With optB88-vdW, we obtain for NbCuK₂S₄ (Fddd) a volume per atom of 25.9 Å3/atom. In the lab, it shows a volume of 26.50 Å³/atom (diffraction).